DFT results

With HSE06@PBE, we obtain for trigonal ordered Mg0.5Cd0.5S (P3m1, no. 156) a computed minimum vertical band gap of 2.920 eV.
Calculations on a (010)-oriented film of InGaAlAs3 (approximately 10 Å in thickness, {100}-oriented with respect to the parent tetragonal axes) with DFT-PBE yield a computed minimum vertical band gap of 0.937 eV.
Calculations on the (1 0 0) facet of tetragonal BaBiO2Br (I4mm, no. 107) (film thickness 4.1 Å) with PBE+D3(BJ) yield a computed minimum vertical band gap of 2.522 eV.
With DFT-HSE06, we obtain for the (1 0 0) facet of tetragonal Li2ScInO4 (I-4m2, no. 119) (film thickness 8.5 Å) a computed minimum vertical band gap of 4.361 eV.
With HSE06@PBE, we obtain for the (11-20) surface of LiAlS2 (R3m) (3.8 Å film) a computed minimum vertical band gap of 4.655 eV.
With HSE06@PBE, we obtain for a free-standing 2D crystal of rhombohedral PbBrI (R3m, no. 160) (3-layer stack) a computed minimum vertical band gap of 3.090 eV.
In the lab, bulk Ga0.25Al0.75As (alloy, F-43m) shows a smallest direct gap of 2.42 eV (300 K, Schottky barrier photoresponse). Calculations on the (0 1 0) facet of monoclinic ordered Ga0.25Al0.75As (Cm, no. 8) (film thickness 8.0 Å) with HSE06@PBE yield a computed minimum vertical band gap of 2.359 eV.
With DFT-HSE06, we obtain for trigonal Pb3S2Se (P-3m1, no. 164) a computed minimum vertical band gap of 0.705 eV.
With HSE06@PBE, we obtain for a free-standing 2D crystal of monoclinic Mo3SSe5 (Cm, no. 8) (3-layer stack) a computed minimum vertical band gap of 1.626 eV.
Experiment gives bulk SiO2 (P42/mnm) an optical gap of 8.75 eV (single crystal, 290 K, optical absorption threshold). With HSE06@PBE, we obtain for the (1 1 0) facet of orthorhombic tridymite (SiO2) (C2221, no. 20) (film thickness 13.1 Å) a computed minimum vertical band gap of 3.588 eV.
With LAK, we obtain for monoclinic ordered SnS0.5Se1.5 (P21/m, no. 11) a computed minimum vertical band gap of 1.293 eV.
With DFT-HSE06, we obtain for a free-standing 2D crystal of trigonal ordered Hf0.75Ti0.25S2 (P-3m1, no. 164) (3-layer stack) a computed minimum vertical band gap of 1.402 eV.
In the lab, Sb2SeTe2 (alloy, R-3m) shows a band gap of 0.24 eV (300 K, infrared transmission). Calculations on Sb2SeTe2 (Cm) with HSEsol yield a computed minimum vertical band gap of 0.347 eV.
Calculations on the (0 1 0) facet of orthorhombic CsHClF (Ima2, no. 46) (film thickness 10.3 Å) with optB86b-vdW yield a computed minimum vertical band gap of 4.826 eV.
As measured, MgZn2O3 (alloy, P63mc) has a band gap of 3.99 eV (film, optical transmission). Calculations on the (11-20) facet of trigonal MgZn2O3 (P3m1, no. 156) (film thickness 8.0 Å) with DFT (LDA) yield a computed minimum vertical band gap of 1.746 eV.
In experiments on Bi2S3 (Pnma), the smallest direct gap is 1.7 eV (electrodeposited film). With rev-vdW-DF2, we obtain for a free-standing 2D crystal of rhombohedral Bi2S3 (R-3m, no. 166) (1L nanosheet) a computed minimum vertical band gap of 1.488 eV.
In the lab, GeSe (Pnma) shows a smallest direct gap of 1.52 eV (nanostructure, 4 layers, diffuse reflectance). With DFT-PBE, we obtain for a free-standing 2D crystal of alpha-GeSe (Pnma, no. 62) (2-layer stack) a computed minimum vertical band gap of 0.995 eV.
As measured, InTe (P63/mmc) has a band gap of 1.8 eV (film, 2 layers, scanning tunnelling spectroscopy). Calculations on a free-standing 2D crystal of hexagonal InTe (P63/mmc, no. 194) (1L nanosheet) with HSE06@PBE yield a computed minimum vertical band gap of 2.264 eV.
Calculations on a free-standing 2D crystal of monoclinic HfSSe (C2/m, no. 12) (2-layer stack) with DFT-PBEsol yield a computed minimum vertical band gap of 0.630 eV.
When GaTe (P63/mmc) is measured, the smallest direct gap is 1.45 eV (film, optical transmission). With HSE06@PBE, we obtain for a sheet of GaTe (R3m) (4 layers) a computed minimum vertical band gap of 1.399 eV.
In experiments on ZnGeN2 (Pna21), the band gap is 3.2 eV (powder, diffuse reflectance at room temperature). With DFT-PBE, we obtain for orthorhombic ZnGeN2 (Pna21) a computed minimum vertical band gap of 2.062 eV.
Calculations on the (0 1 0) facet of monoclinic SnSi2CGe2 (Cm, no. 8) (film thickness 7.4 Å) with DFT (LDA) yield a computed minimum vertical band gap of 0.383 eV.
Calculations on orthorhombic MgSiSb2 (Pna21, no. 33) with DFT-PBE yield a computed minimum vertical band gap of 0.873 eV.
When bulk PbS (rocksalt, Fm-3m) is measured, the smallest direct gap is 0.41 eV (300 K). Calculations on the (0 0 1) facet of galena (PbS) (Fm-3m, no. 225) (film thickness 11.8 Å) with HSE06@PBE yield a computed minimum vertical band gap of 1.921 eV.